DFT results

[PBEsol] Nb3O6Zr (space group R-3): mean electron mass = 2.16 m_e
[PET-OMAD-S (machine-learned potential)] B2 FeSi, pressure: 3 GPa: bulk modulus = 255 GPa; vs expt.: FeSi (Pm-3m): bulk modulus = 225 GPa (powder, experimental equation of state to 67 GPa)
[r2SCAN] AlNb4 (space group I4/m) (remark: without LO-TO splitting): top optical phonon = 278 cm-1
[HSEsol+SOC] HfKO3 (space group C2/m) (remark: doubtful): hole mass (harmonic mean over directions) = 2.899 m_e
[r2SCAN] Cs2PdSe2 (space group Immm) (remark: without LO-TO splitting): top optical phonon = 226 cm-1
[r2SCAN] HgSiSr (space group P63/mmc): lowest optical phonon at the zone centre (negative if imaginary) = 50.98 cm⁻¹
[r2SCAN] HgSe2Te3Zn4 (space group R3m), +2.4% strain along [11-20], no Poisson relaxation: mean distance to the nearest neighbour = 2.591 Å, shortest distance from Se to its first shell of neighbours = 2.468 Å, longest distance from Se to its first shell of neighbours = 2.657 Å
[r²SCAN+rVV10] AsCaPPd2 (space group I4mm): calculated band gap = 0.00 eV
[MACE-MPA-0 (machine-learned potential)] Si7Sn (space group R3), +3% (0001) biaxial strain: energy relative to the unstrained cell = 13.78 meV/atom, mean in-plane stress, positive in tension = 3.545 GPa
[RPA@r²SCAN] CN2O2Y2 (space group P-3m1): energy of formation = -2.36 eV/atom
[HISS] As4CdPb2Zn (space group I-4): calculated band gap = 0.00 eV
[r2SCAN] CGe4Sn (space group I-4m2), -0.75% (001) biaxial strain (remark: doubtful: the average over energy may be far from the value at the Fermi level itself, and can even change the other way): density of states within about 0.2 eV of the Fermi level = 0.170 states/eV per atom